Computed values

TiZn₃ [#194], lattice fixed to that of ZrZn₃ by DFT-HSE06 → theoretical electronic band gap 0.00 eV
CsRbH2Te2 [Pm] by WC (remark: doubtful: it includes the strain energy of another functional's geometry) → ΔH_f -0.49 eV atom⁻¹
YGe₃ [#63], uniaxially strained by +1% along [010] by DFT-PBEsol → V/N 20.1 Å^3/atom
Mg₃Ti₂Ru [#123] by PBEsol+DMFT → largest paramagnetic-state d-shell local moment at long times 0.319 Bohr magnetons, maximum instantaneous local moment of a d shell 1.687 Bohr magnetons, ratio of the quasiparticle effective mass to the band mass 1.249
rutile SnO2 [P42/mnm], +2.4% uniaxial strain along [100], other dimensions held by optB88-vdW → theoretical electronic band gap 0.23 eV [observed: unstrained SnO2 (P42/mnm): band gap 3.5 eV (approximate)]
Gd2BiO2 [I4/mmm], +2% biaxial strain in the (001) plane, other dimensions held by CHGNet 0.3.0 (machine-learned potential) → lowest optical phonon frequency at Γ (imaginary shown as negative) 24.82 cm⁻¹
La₂OTe₂ [#72] by DFT-HSE06 → ΔH_f -2.48 eV atom⁻¹
Zn4InGaO7 [P63/mmc], +3% uniaxial strain along [1-100], other dimensions held by DFT-r2SCAN → lowest optical phonon frequency at Γ (imaginary shown as negative) 27.40 cm⁻¹, mean high-frequency relative permittivity 4.220, long-wavelength index of refraction (isotropic average) 2.054
cubic Heusler Mn₃Ga by WC (remark: not the ground state) → N(E) within ~0.2 eV of E_F 1.152 states/eV per atom, average electron speed at the Fermi level 1.466 10⁵ m/s, spin polarization near the Fermi level 48.96 %, maximum local spin moment 2.573 Bohr magnetons [observed: Mn3Ga (I4/mmm): ordered moment 3 μB (powder, for Mn, neutron diffraction)]
Na4H4TeS3 [Cm] by DFT-HSE06 → V/N 18.4 Å^3/atom
Nb₂W₃C₂N₃ [#156] by r2SCAN+SOC → ΔH_f -0.58 eV atom⁻¹
La4O [Pm-3m] by DFT-PBEsol → N(E) within ~0.4 eV of E_F 1.082 states/eV per atom, Voigt–Reuss–Hill shear modulus 31.20 GPa, E_Hill 78.38 GPa, C11 85.91 GPa, C12 37.37 GPa, C44 36.91 GPa
HfNb₂WP₄ [#25] by r2SCAN+SOC → V/N 16.0 Å^3/atom
ordered Ga₀.₂₅Al₀.₇₅As₀.₅P₀.₅ [#156] by DFT (LDA) → ΔH_f -0.48 eV atom⁻¹
Mn₃SnAs [#115] by DFT-r2SCAN → N(E) within ~0.4 eV of E_F 0.439 states/eV per atom, highest Gamma-point phonon wavenumber of the calculated cell 294.4 cm⁻¹, maximum local spin moment 4.246 Bohr magnetons
Cr₃B₄ [#71] by SevenNet-l3i5 (machine-learned potential) (remark: without LO-TO splitting) → top zone-centre optical mode 911 cm⁻¹